DFT results

According to r²SCAN, from the Fermi surface, YPtGe (No. 62) has an average plasma frequency of 4.05 eV.
At the r²SCAN+rVV10 level, CdZnSi2As4 (No. 121) shows a calculated Eg (direct) of 0.22 eV.
According to r²SCAN, K2BiScTe4 (No. 10) has an atomic volume of 35.0 Å³/atom.
According to r²SCAN, Li3BiO4 (No. 136) has an electronic contribution to the dielectric constant from r2SCAN of 4.42.
At the isotropic Eliashberg theory in PBEsol level, Hf2CN (No. 166) shows an isotropic Migdal–Eliashberg critical temperature of 0.8 K.
At the rev-vdW-DF2 level, CsAuCl3 (No. 127) shows an atomic volume of 29.3 Å³/atom. As measured, CsAuCl3 (Fm-3m) has a volume of 28.61 Å³/atom (diffraction).
According to r²SCAN, cubic perovskite CsSnF3 has a density ρ of 4.83 g/cm³, an E_compound − E_competing phases of 136 meV/atom and an atomization energy per atom of 3.89 eV atom⁻¹.
According to a switching path (energies and Berry phases in r²SCAN+rVV10), NbOBr2 (No. 5) has an ideal switching field of 1.1 MV/cm.